When HfTi₅N₄ in C2/m is calculated with r²SCAN, the density ρ is 6.68 g/cc, the formation energy with respect to competing phases is 78 meV/atom, the energy of cohesion is 6.49 eV/atom and the N(EF) is 0.51 per eV per atom.
We ran HSE06, with r2SCAN's spin-orbit correction on CdGa₄Sb₄Se in R3m (wavelength: 940, thickness: 600, diameter: 5, bias: 1.2, gap: HSE06, bands: hse06, hole mobility: 270) (remark: with an input set by hand) and found that its calculated energy gap of the photodiode's absorbing layer is 0.59 eV.
We ran HSE06 with spin-orbit coupling on Ga₂Te₅ in C2/m and found that its calculated band-gap energy is 0.79 eV. Measurements on Ga2Te5 (I4/m) find a smallest direct gap of 1.36 eV (film, optical absorption corrected for scattering).
When an In₅Bi₂Te(110) slab in I4/mcm is calculated with r2SCAN+rVV10, the vacuum work function is 4.03 eV.
We ran G0W0 with spin-orbit coupling on Lu2O2S in P-3m1 and found that its calculated band-gap energy is 4.68 eV. In experiments on Lu2O2S (P-3m1), the band gap is 4.48 eV (powder, diffuse reflectance).
We ran r2SCAN+U+rVV10 on RbMnBr₃ in P6₃cm and found that its density ρ is 4.11 g/cc and its formation energy with respect to competing phases is -17 meV/atom. In experiments on RbMnBr3 (CsNiCl3 type, P63/mmc), the density is 4 g/cm³ (X-ray diffraction).
We ran HSE on MgCrF₆ in R3̄ and found that its calculated Eg (direct) is 3.29 eV.
When CdGa₄As₄S in R3m (temperature: 300, mass of: Cd, mass: 65.4) is calculated with Boltzmann equation in r2SCAN, with Cd's mass set to 65.4, the orientation-averaged phonon thermal conductivity at 300 K from the Boltzmann transport equation using r²SCAN and a modified mass for one element is 19.95 W m-1 K-1, the maximum directional κL at 300 K from the r2SCAN phonon Boltzmann transport equation with one element's mass modified is 23.19 W m-1 K-1, the smallest principal component of the lattice thermal conductivity tensor at 300 K from the Boltzmann transport equation with r²SCAN and a modified mass for one element is 13.47 W m-1 K-1, the r2SCAN-BTE phonon thermal conductivity anisotropy factor (highest/lowest direction) at 300 K after changing the atomic mass of one element is 1.72, the isotopically pure average lattice thermal conductivity at 300 K (r2SCAN, BTE, one element's mass changed) is 20.33 W m-1 K-1 and the r²SCAN BTE mode-averaged phonon linewidth normalized by frequency at 300 K with mass substitution on one element is 0.83 %.
We ran r²SCAN on WNi2 in Immm and found that its average volume per atom is 12.1 Å^3/atom.
When a langasite-type Ba₃Ga₃TaSi₂O₁₄(022̄1) slab is calculated with r²SCAN (remark: may be polar), the surface energy is 1.25 J m-2.
We ran r²SCAN on SrPd₂Zn₉ in I4₁/amd and found that its average volume per atom is 16.2 Å^3/atom.
We ran vdW-DF3-opt2 on Ruddlesden-Popper Sr₂TiO₄ and found that its calculated Eg (direct) is 2.15 eV.
When defect chalcopyrite HgIn₂Te₄ is calculated with r2SCAN+rVV10, the maximum directional lattice thermal conductivity at 300 K from the Boltzmann transport equation with r2SCAN is 1.53 W m-1 K-1.
When Mg₂HgF₆ in P3̄1m is calculated with r²SCAN, the average volume per atom is 12.7 Å^3/atom.
We ran HSE06, on the structure from r2SCAN+U on MgNi9O10 in P-1 and found that its ε∞ is 4.85.
When Cs2Pd3Bi2 in C2/m is calculated with r2SCAN+rVV10, the magnetic moment is 0.00 μ_B/atom.
When a K₂SeS₂(110) slab in Cmc2₁ is calculated with r2SCAN+rVV10, the surface energy is 0.32 J m-2.
When Li₂SrZn₂Si₂ in R3̄m is calculated with GGA-PBEsol, the shear modulus is 42 GPa and the E-modulus is 98 GPa.
When Fe5Co2 in R-3m is calculated with r²SCAN, the width of the photon-energy range with indefinite permittivity is 0.00 eV, the C* (CIE L*C*h) is 1, the color coordinate L* is 77.5, the a* is 1, the b* value is 1 and the smallest eigenvalue of the plasma frequency tensor is 6.09 eV.
We ran r²SCAN on the (01-11) surface of Fe2Ga3 in P-3m1 and found that its surface energy is 1.38 J m-2.
When the (110) surface of Pb2PtO4 in P42/mbc is calculated with r²SCAN, the surface energy is 0.38 J m-2.
When PtRhTe₃ in R3̄m is calculated with r2SCAN+D4, the average volume per atom is 23.6 Å^3/atom.
When Ca₆N₃IBr₂ in P3̄m1 is calculated with a fit to the RPA's screening (on r2SCAN's bands), the inverse screening length μ is 1.28 Å⁻¹.
We ran r²SCAN on CuCo₄InTe₈ in F4̄3m and found that its bulk modulus is 72 GPa.